First-principles data

When neutral antisite N on the C sublattice (NC) in C1 N5 Nb1 Ti5 [P3m1, trigonal] (48-atom simulation cell, with respect to the elemental phases) is calculated with HSE06 (remark: doubtful: it includes the strain energy of another functional's geometry), the formation energy is -1.59 eV.
When an Al substitutional on Cd (AlCd) (site 4 of 6) in Cd6 S1 Te5 [P3m1, trigonal] (on 1 of 18 sublattice sites) is calculated with PBEsol+D3(BJ) (remark: doubtful: it includes the strain energy of another functional's geometry), the substitution energy is 0.71 eV.
We ran LDA on a Sb substitutional on Si (Sb_Si) (site 3 of 5) in Co1 Ni3 Si7 V1 [Amm2, orthorhombic] (on 1 of 14 sublattice sites) and found that its density of states within about 0.4 eV of the Fermi level is 0.447 states/eV per atom.
When a freestanding sheet of In2 S1 Se1 [Pmn2₁, orthorhombic] (thickness 1 layer) is calculated with HSE06+D3, the mean distance to the nearest neighbour is 2.550 Å, the height between the outermost atoms is 5.396 Å, the lattice constant a is 3.944 Å and the lattice constant b is 6.827 Å.
We ran OFR2 on CeNiAl4 [Cmcm] and found that its theoretical band gap is 0.00 eV. Measurements on CeNiAl4 (Cmcm) find a band gap of 0 eV (a metal, no gap).
We ran PBEsol on Fe4 Nb1 P4 Zr3 [Pm, monoclinic] and found that its formation energy is -1.16 eV per atom.
When Au1 Ga2 Mg11 Zn2 [P1, triclinic] (close dopant pair) is calculated with PBEsol, the lattice constant a is 8.184 Å, the lattice constant b is 9.665 Å, the lattice constant c is 9.590 Å and the shortest distance between the two Au atoms is 3.171 Å.
When Ga4As3Bi [P-43m] is calculated with LDA, the volume is 24.6 Å³ per atom.
When Ge1 Si1 [Pnnm, orthorhombic] is calculated with WC (remark: doubtful: it includes the strain energy of another functional's geometry), the formation energy is 0.01 eV per atom.
When a Fe substitutional on vanadium (Fe_V) in L12 VRh₃ (with 25% iron) is calculated with PBEsol, the density of states within about 0.4 eV of the Fermi level is 0.810 states/eV per atom, the spin polarisation near the Fermi level is 8.36 %, the net spin moment of the cell is 3.686 μB and the largest spin moment on one atom is 3.054 μB.
We ran SevenNet-0 (machine-learned potential) on As substituting for Te (site 2 of 3) in Mg3Cd2ZnTe6 [P-4m2] (1 in 24) and found that its substitution energy is 0.95 eV.
We ran LDA on a Ni3 Sr2(110) slab [Cmce, orthorhombic] (4.5 Å thin film) (remark: doubtful) and found that its work function is 0.86 eV.
When the (10-10) surface of ScV2B6 [P6/mmm] (4.5 Å film) is calculated with MVS, the density of states within about 0.2 eV of the Fermi level is 0.531 states/eV per atom.
When Au2 Br8 Cl4 Cu2 K3 Rb1 [P-4m2, tetragonal] is calculated with PBEsol, the formation energy is -1.04 eV per atom.
When an Al1 Ge1 Sc1(100) slab [Cmcm, orthorhombic] (5.9 Å thin film) is calculated with r2SCAN, the mean distance to the nearest neighbour is 2.708 Å, the distance between the film's outermost nuclei is 4.016 Å and the shortest distance between two atoms is 2.658 Å.
When a P substitutional on Se (PSe) (next to 3 Cd and 1 Mg) in Cd5 Mg1 S2 Se4 [R3, rhombohedral] (on 1 of 8 sublattice sites) is calculated with PET-OMat-S (machine-learned potential), the substitution energy is 1.97 eV.
We ran MACE-MPA-0 (machine-learned potential) on Fe5 Ni7 [C2/m, monoclinic] and found that its formation energy is -0.04 eV per atom.
When Hg4 S2 Se1 Te1 [Amm2, orthorhombic] is calculated with r2SCAN, the volume is 29.3 Å³ per atom.
When neutral antisite As on the In sublattice (AsIn) in Al1 As4 Ga2 In1 [Pmm2, orthorhombic] (32-atom simulation cell, with respect to the elemental phases) is calculated with PBEsol, the formation energy is 1.61 eV.
We ran r2SCAN on Al substituting for Mg (site 4 of 5) in Mg12In3Ga [P4/mmm] (1 in 48) and found that its substitution energy is 0.30 eV.
We ran HSE06 on Ni4ZnO5 [Immm] (remark: not the ground state) and found that its magnetic moment is 0.80 μB per atom.
We ran HSE06 on Ga3 Nb1 Ti4 [I4/mcm, tetragonal] and found that its density of states within about 0.4 eV of the Fermi level is 0.474 states/eV per atom, its spin polarisation near the Fermi level is 4.96 % and its largest spin moment on one atom is 0.673 μB.
We ran r2SCAN+rVV10 on a P substitutional on O (PO) in Ni₂GeO₄ (nickel germanate) [Fd-3m, cubic] (on 1 of 32 sublattice sites) and found that its substitution energy is 5.47 eV.
When the (001) surface of LaFeF6 [Fm-3m] (12.8 Å film) is calculated with HSE06, the magnetic moment is 0.62 μB per atom.
We ran optB86b-vdW+SOC on a (001) film of NbRh (about 11 Å thick, with V for the outermost Nb) and found that its density of states within about 0.2 eV of the Fermi level is 1.024 states/eV per atom, its largest spin moment on one atom is 1.289 μB and its largest orbital moment on one atom, in size is 0.019 μB.
We ran LDA on a Sb substitutional on Sn (SbSn) in tetragonal perovskite SnTiO₃ [P4mm, tetragonal] (on 1 of 8 sublattice sites) (remark: doubtful) and found that its net spin moment of the cell is 0.000 μB and its largest spin moment on one atom is 0.000 μB.
When Cu1 Sr1 [Pnma, orthorhombic] is calculated with HSEsol, the density of states within about 0.4 eV of the Fermi level is 0.479 states/eV per atom.
When Ge1 N3 Sc4 [P6₃/mmc, hexagonal] is calculated with HSE06, the density of states within about 0.4 eV of the Fermi level is 0.142 states/eV per atom, the shear modulus (Hill average) is 120.7 GPa, the Young's modulus (Hill average) is 290.4 GPa, the elastic constant C11 is 331.5 GPa, the elastic constant C12 is 90.38 GPa and the elastic constant C13 is 74.28 GPa.
We ran HSE06 on a La1 Nb2 O6(110) slab [C2/m, monoclinic] (7.3 Å thin film) and found that its ionization energy is 4.38 eV.
When a sheet of Ta2MoS5Se [Cm] (2 layers) is calculated with rVV10 (remark: doubtful), the work function is 5.94 eV.
We ran PBEsol on a Co2 Ga4 Ir1 Ni1(11-20) slab [R-3m, rhombohedral] (4.1 Å thin film) and found that its work function is 4.86 eV.
When an Al1 Hf5 Pb2(101) slab [I4/mcm, tetragonal] (7.4 Å thin film) is calculated with HSE03 (remark: doubtful: it includes the strain energy of another functional's geometry), the surface energy is 1.61 J/m².